Computed values

According to our DFT code (r2SCAN), niobium-doped MoSe2 with a dopant concentration of 10^20.3 cm⁻³, grown at 700 °C and anion share 0.65 (remark: an upper limit) has a common logarithm of the compensating charge per cubic centimetre of 12.
At the HSE06 level, Si2O3Cl2 in P321, #150 shows a calculated lowest direct bandgap of 7.26 eV.
At the HSE06 defect energies in mass action level, phosphorus-doped GaSe with a dopant concentration of 10^18.31 cm⁻³, grown at 620 °C and anion share 1 shows a log10 of the hole concentration in cm⁻³ of 15.98, a common logarithm of the compensating charge per cubic centimetre of 14.33 and a supersaturation expressed as a chemical potential difference of 0.582 eV.
According to r2SCAN+rVV10, TiLi2O3 in C2/m, #12 has an atomic volume of 9 Å3/atom. In the lab, TiLi2O3 (C2/c) shows a volume of 8.86 Å³/atom (diffraction).
At the DFT code (PBEsol) level, GaAs: GaAs with 3 As removed, in charge state −1, structure b00786 shows a ΔE vs. initial structure of 0.76 eV.
At the r2SCAN+rVV10 level, Y5IrPt2Sb2 in Cmcm shows a crystal density of 8.52 g/cm³, a decomposition energy ΔEd (compound minus competing phases) of 103 meV/atom, an energy of cohesion of 5.87 eV/atom and an electronic DOS g(EF) of 0.48 per eV per atom.
At the r2SCAN level, CoCu2Al7 in P4/mnc shows an atomic volume of 14 Å3/atom.
At the VASP (PBEsol) level, Si at +0.6% strain with dopant density N_Al = 1 × 10¹⁶ cm⁻³ shows an Eb of 37.5 meV, a root mean square (RMS) radius of 2.79 nm and a temperature of free-carrier freeze-out of 103 K.
At the B3LYP-D3(BJ) level, HF + O=C(O)CC(F)(F)F (230 °C, 15000 Pa) (remark: the pressure is the additive's, beside 1,000 Pa of HF) shows an energy of the helper-mediated transition state (TS) on nitride of -0.40 eV and a TS energy of the additive-assisted pathway on oxide of 0.20 eV.
According to r2SCAN+D4, PtTe5 in C2/m, #12 has a heat of formation of -0.1 eV/atom.
According to PET-MAD, LaThN2 in I41/amd (temperature: 2400) has a mean CLTE, 300 K to 2400 K (MD, universal potential) of 11.3 ppm/K and a difference between the highest and lowest axial thermal expansion coefficients over 300–2400 K from molecular dynamics with a universal machine-learning potential of 1.1 ppm/K.
At the HSE06 level, 2H delafossite GaCuO2 shows a calculated electronic band gap of 2.5 eV. Experimentally, GaCuO2 (delafossite) has an optical gap of 3.6 eV (direct absorption edge).
According to r2SCAN+rVV10, YTlTe2 in R-3m, #166 has a magnetic moment per atom of 0.0 μB per atom.
According to r2SCAN, ScRhV2O8 in C2/m has an atomic volume of 12 Å3/atom.
According to our DFT code (r2SCAN), niobium-doped WS2 with a dopant concentration of 10^20.5 cm⁻³, grown at 900 °C and anion share 0.6 has a log10 of the hole concentration in cm⁻³ of 20.50, a decimal logarithm of the solubility in atoms per cubic centimetre of 20.61 and a supersaturation expressed as a chemical potential difference of -0.0731 eV.
At the r2SCAN level, ZnRaOSe in Cmcm, #63 shows a r2SCAN electronic dielectric constant of 5.15.